How well do first-principles methods describe CsFeMo2O8 (P-3m1)?

### Lattice constant c
| source | value | notes |
|---|---|---|
| r2SCAN | 7.992 Å | calculated |
| PBE+U | 8.312 Å | calculated |
| measured | 8.012 Å | single crystal, single-crystal X-ray diffraction |

### Lattice constant a
| source | value | notes |
|---|---|---|
| PBE+U | 5.768 Å | calculated |
| r2SCAN | 5.72 Å | calculated |
| measured | 5.605 Å | single crystal, single-crystal X-ray diffraction |